{"formula": "HfTiN (100)", "sg": "#31", "case": "film thickness 6.3 Å", "xc": "GGA-PBE", "avg. NN distance rNN [angstrom]": 2.040, "extent of the slab's atomic coordinates along the surface normal [angstrom]": 4.619, "min. internuclear distance [angstrom]": 1.911}
{"formula": "HfO2", "sg": "P42/nmc", "case": "(100) surface, 3.6 Å film", "xc": "vdW-DF-cx", "remark": "doubtful: it includes the strain energy of another functional's geometry", "specific surface energy [J m-2]": 1.27}
{"formula": "RhCo", "sg": "P-6m2", "case": "(11-20) surface, 7.9 Å film", "xc": "GGA-PBEsol", "net spin moment [μB/atom]": 1.28}
{"formula": "MgSnCS", "sg": "R3m", "case": "(11-20) surface, 5.7 Å film", "xc": "LDA", "electron affinity (EA) [eV]": 3.47}
{"formula": "ordered Zn₀.₂₅Cd₀.₇₅Te", "sg": "#215", "xc": "GGA-PBEsol", "signed birefringence (nε − nω)": 0.000}
{"formula": "ordered NbS₁.₅Te₀.₅", "sg": "#31", "case": "2D sheet, 1 monolayer", "xc": "r²SCAN", "remark": "doubtful", "WF [eV]": 5.88}
{"formula": "Zr₄CAs₄ (100)", "sg": "#139", "case": "film thickness 4.6 Å", "xc": "GGA-PBEsol", "calculated smallest direct gap [eV]": 0.562}
{"formula": "Ga₂AlBAs₄", "sg": "#6", "xc": "LDA", "orientationally averaged effective hole mass (harmonic average) [m_e]": 0.156}
{"formula": "TaW₂ (001)", "sg": "#69", "case": "film thickness 20.3 Å", "xc": "SevenNet-l3i5 (machine-learned potential)", "specific surface energy [J m-2]": 2.89}
{"formula": "InAlN2", "sg": "R-3m", "case": "O substituting for N, 1 in 14", "xc": "GGA-PBE", "cell parameter a [angstrom]": 3.112, "length of lattice vector c [angstrom]": 15.59, "average distance from the impurity site to the 6 nearest atoms [angstrom]": 2.276, "volumetric strain based on volume per atom [%]": 1.663}
{"formula": "Fe₂CoNi (001)", "sg": "#63", "case": "film thickness 6.2 Å", "xc": "GGA-PBE", "WF [eV]": 4.76}
{"formula": "β-cristobalite silica", "sg": "#122", "case": "H atom occupying an O lattice site, 1 out of 16", "xc": "GGA-PBEsol", "substitution energy E_sub [eV]": 6.76}
{"formula": "RbTlSnF6", "sg": "P3m1", "case": "(11-20) surface, 6.2 Å film", "xc": "GGA-PBE", "VBM depth below vacuum [eV]": 6.81}
{"formula": "Cd5HgS2Se4", "sg": "P3m1", "case": "neutral S vacancy (next to 4 Cd), 36-atom cell, from the pure elements", "xc": "optB88-vdW", "remark": "doubtful: it includes the strain energy of another functional's geometry", "defect formation enthalpy ΔHf [eV]": 2.82}
{"formula": "cristobalite-like germanium diselenide (110)", "sg": "#122", "case": "film thickness 10.2 Å", "xc": "GGA-PBE", "VBM depth below vacuum [eV]": 5.86}
{"formula": "TaMo5", "sg": "Cmmm", "case": "(010) surface, 20.2 Å film", "xc": "GGA-PBE", "WF [eV]": 4.49}
{"formula": "hcp copper", "sg": "#194", "xc": "r²SCAN", "cell parameter a [angstrom]": 2.534, "length of lattice vector c [angstrom]": 4.136}
{"formula": "ordered Ta₀.₈Nb₀.₂C", "case": "film, in (100) orientation,, approx. thickness: 9 Å, orientation: {211} (parent cubic basis), substitution: W for outermost Ta", "xc": "r²SCAN", "D(E) averaged from about 0.2 eV below to about 0.2 eV above EF [states/eV per atom]": 0.383}
{"formula": "lithium osmate", "sg": "#167", "case": "Bi atom occupying an Os lattice site, 1 out of 8", "xc": "GGA-PBE", "remark": "doubtful", "substitution energy E_sub [eV]": 0.80}
{"formula": "clausthalite (lead selenide)", "case": "(001) slab, film thickness 12.2 Å", "xc": "HSE06@PBE", "electron affinity (EA) [eV]": 3.39, "expt.": "PbSe (Fm-3m): electron affinity 4.2 eV"}
{"formula": "Co₄NiSi₁₀", "sg": "#166", "case": "Sn atom occupying a Si lattice site (site 5 of 5), 3.33% Sn doping", "xc": "LDA", "cell parameter a [angstrom]": 3.752, "length of lattice vector c [angstrom]": 46.15, "average distance from the impurity site to the 10 nearest atoms [angstrom]": 2.598, "volumetric strain based on volume per atom [%]": 1.806}
{"formula": "orthorhombic germanium monosulfide", "case": "2D sheet, layer count 2", "xc": "LDA", "calculated band gap Eg [eV]": 1.37, "expt.": "GeS (Pnma): band gap 1.6 eV (nanostructure, 60 layers, absorption edge)"}
{"formula": "B2 ScCu (110)", "case": "film thickness 4.6 Å", "xc": "revPBE", "D(E) averaged from about 0.2 eV below to about 0.2 eV above EF [states/eV per atom]": 1.045}
{"formula": "ordered MgSi₀.₅Ge₀.₅O₃", "sg": "#146", "xc": "GGA-PBE", "remark": "doubtful", "orientationally averaged effective hole mass (harmonic average) [m_e]": 2.312}
{"formula": "zirconium diselenide", "sg": "#164", "case": "Lu atom occupying a Zr lattice site, biaxial ε∥ = +0.75% on (0001), 11.1% Lu", "xc": "LDA", "calculated gap between the highest occupied and lowest unoccupied levels [eV]": 0.000}
{"formula": "In2Al2N3As", "sg": "Pm", "xc": "PET-MAD-S 1.6+D3(BJ) (machine-learned potential)", "ΔEf [eV/atom]": -0.59}
{"formula": "CuAu-ordered GaP₀.₅As₀.₅", "sg": "#115", "case": "neutral vacancy on the P sublattice, 32 atoms per supercell, pure elements as reference", "xc": "LDA", "defect formation enthalpy ΔHf [eV]": 3.58}
{"formula": "RuFeBr6", "sg": "R3", "case": "sheet, 1 layer", "xc": "LDA", "net spin moment [μB/atom]": 0.63}
{"formula": "ordered Mg₀.₅Zn₀.₅O (11-20)", "sg": "#166", "case": "film thickness 4.5 Å", "xc": "MACE-MPA-0+D3(BJ) (machine-learned potential)", "specific surface energy [J m-2]": 2.25}
{"formula": "ordered ZrS₁.₅Se₀.₅", "sg": "#156", "xc": "r2SCAN+rVV10", "calculated max. energy gap near EF [eV]": 0.668, "calculated gap between the highest occupied and lowest unoccupied levels [eV]": 0.668}
{"formula": "In2SbAs", "sg": "P-4m2", "case": "(100) surface, 6.8 Å film", "xc": "SevenNet-l3i5 (machine-learned potential)", "specific surface energy [J m-2]": 0.36}
{"formula": "ordered Hf₀.₅Zr₀.₅N (001)", "sg": "#59", "case": "film thickness 11.0 Å", "xc": "GGA-PBE", "WF [eV]": 3.44}